Computed values

When the (110) surface of ZrAuGa in F-43m (8.8 Å film) is calculated with HISS+SOC, the conduction band minimum below the vacuum level is 3.99 eV.
When In15FeSe16 in P3m1 is calculated with rVV10 (remark: doubtful: the moment doesn't fit the electron count, so bands are partly filled on this k-mesh), the largest atomic spin magnetic moment is 3.373 μB.
We ran HSE06 on FeSeS in P21/c and found that its calculated widest gap in the density of states around EF is 2.234 eV and its calculated gap between the highest occupied and lowest unoccupied levels is 2.234 eV.
We ran LDA on a neutral vacancy on the Ag sublattice (5-fold site) in La2Ag3InAl4 in P-4m2 (30-atom cell, from the pure elements) (remark: doubtful: it includes the strain energy of another functional's geometry) and found that its formation energy E_f is 1.29 eV.
We ran SOGGA on the (11-20) surface of PbMn2Cl6 in P-31m (9.7 Å film) and found that its largest atomic spin magnetic moment is 4.438 μB.
When Nb-site Ir in L12 NbRu3 in Pm-3m (1 in 8) is calculated with r2SCAN+rVV10, the density of electronic states g(E) within roughly 0.4 eV on either side of the Fermi level is 0.993 states/eV per atom.
When ZrNbO4F in P2221 is calculated with r2SCAN, the calculated widest gap in the density of states around EF is 3.595 eV and the calculated gap between the highest occupied and lowest unoccupied levels is 3.595 eV.
When a (11-20)-oriented La2LuScO6 surface in P-6m2 (7.5 Å film) is calculated with PBEsol, the surface energy is 0.99 J/m^2.
When a (11-20)-oriented ordered Cs0.5Rb0.5LaO2 surface in P-6m2 (3.7 Å film) is calculated with HSE06, the conduction band minimum below the vacuum level is 0.81 eV.
When Ra substituting for Rb in alpha-RbN3 in I4/mcm (1 in 8) is calculated with r2SCAN, the energy of substitution is 0.89 eV.
When cubic double perovskite Ba2UZnO6 is calculated with PBEsol, the a is 8.347 Å. As measured, it has a = 8.397 Å (experimental value quoted from Galasso).
When Au-site Co (6-fold site) in ordered AuBr0.5I0.5 in Cmme (1 in 16) is calculated with OFR2, the total magnetic moment per cell is 1.999 μB and the largest atomic spin magnetic moment is 1.903 μB.
When FeRh2In in Fm-3m is calculated with r2SCAN, the a is 6.206 Å, the mass density is 10.46 g/cm³, the average nearest-neighbor distance is 2.687 Å and the minimum nearest-neighbour distance is 2.687 Å.
We ran r2SCAN on a film with its surfaces parallel to the (100) planes of Pd8Au3 (about 8 Å thick ({510} on the underlying cubic axes)) and found that its density of electronic states g(E) within roughly 0.2 eV on either side of the Fermi level is 1.338 states/eV per atom.
When CaYRhPd in F-43m is calculated with r2SCAN, the density of electronic states g(E) within roughly 0.4 eV on either side of the Fermi level is 0.427 states/eV per atom.
We ran rev-vdW-DF2 on Cl substituting for Te (next to 3 Sn) in HfSnSe2Te2 in P3m1 (1 in 8) and found that its density of electronic states g(E) within roughly 0.4 eV on either side of the Fermi level is 0.300 states/eV per atom.
When the (001) surface of MgScPt in Pnma (8.3 Å film) is calculated with HSE06 (remark: doubtful: it includes the strain energy of another functional's geometry), the surface energy is 1.28 J/m^2.
When Hf2ZrCu5 in I4/mmm is calculated with SOGGA (remark: doubtful: it includes the strain energy of another functional's geometry), the mixing energy relative to Zr3Cu5 and Hf3Cu5 in the P4/mmm structure is -1.871 meV per atom.
We ran HSE06 on Ag-site Au (site 1 of 3) in Ag5In3 in Cmmm (1 in 20) and found that its density of electronic states g(E) within roughly 0.4 eV on either side of the Fermi level is 0.274 states/eV per atom.
We ran r2SCAN on a neutral vacancy on the Ge sublattice in Mn2Ni3Ge in R-3m (24-atom cell) and found that its mean radial shift ⟨Δr⟩ of the defect's first neighbours (negative if inward) is -0.090 Å and its max. displacement of host atoms is 0.092 Å.
We ran HSE06 on a (110)-oriented Y2CuO4 surface in Cmce (7.4 Å film) and found that its calculated band gap is 0.00 eV.
We ran HSE06 on the (100) surface of Pb7S5Se2 in P-1 (8.2 Å film) and found that its ionisation energy is 5.08 eV.
When the (100) surface of La3Si2C2 in I4/mmm (5.7 Å film) is calculated with HSE06, the density of electronic states g(E) within roughly 0.2 eV on either side of the Fermi level is 0.611 states/eV per atom.
When a (11-20)-oriented Ga2Al2NP3 surface in P3m1 (5.5 Å film) is calculated with HSE12, the calculated direct gap Eg,dir is 2.331 eV.
We ran PBEsol+DMFT on Ni-site Au in FeNiZn2 in P4/mmm (1 in 8) and found that its long-time d-shell moment in the paramagnet (maximum over sites) is 2.091 μB and its largest unscreened (instantaneous) d-shell local moment is 2.431 μB.
We ran BEEF-vdW on a neutral vacancy on the Ru sublattice (site 3 of 4) in TaRu2RhAl2 in P4mm (48-atom cell) and found that its density of electronic states g(E) within roughly 0.4 eV on either side of the Fermi level is 0.552 states/eV per atom.
When ordered PdIn0.5Ga0.5 in P63/mmc is calculated with r2SCAN+SOC (remark: doubtful: it includes the strain energy of another functional's geometry), the enthalpy of formation is -0.60 eV per atom.
We ran r2SCAN on Al-site Ag in double perovskite Sr2AlTaO6 in Fm-3m (1 in 4) and found that its a is 7.877 Å, its average distance from the dopant site to its 6 nearest neighbors is 2.067 Å and its change in cell volume per atom is 3.209 %.
We ran EAM (force field) on a (100)-oriented Fe2Pd3Ni surface in C2/m (15.8 Å film) and found that its surface energy is 1.86 J/m^2.
We ran MACE-MPA-0 (machine-learned potential) on Mg2NiPdO6 in R3 and found that its GH is 55.22 GPa, its Hill-averaged Young's modulus is 144.6 GPa, its highest phonon frequency at q = 0 for the cell used in the calculation is 546.7 cm^-1, its mixing energy relative to MgNiO3 and MgPdO3 in the R-3 structure is -3.512 meV per atom, its polycrystalline Poisson's ratio ν (Hill average) is 0.309 and its longitudinal sound speed in the polycrystalline material is 6.341 km s⁻¹.
When P-site Si (site 1 of 2) in ordered YP0.8Sb0.2 in R-3m (1 in 12) is calculated with r2SCAN, the a is 4.065 Å, the lattice constant c is 50.98 Å, the average distance from the dopant site to its 6 nearest neighbors is 2.873 Å and the change in cell volume per atom is 0.653 %.
We ran rev-vdW-DF2 on As2Te2S in C2/m and found that its mixing energy relative to As2Te3 and As2S3 in the C2/m structure is 41.56 meV per atom.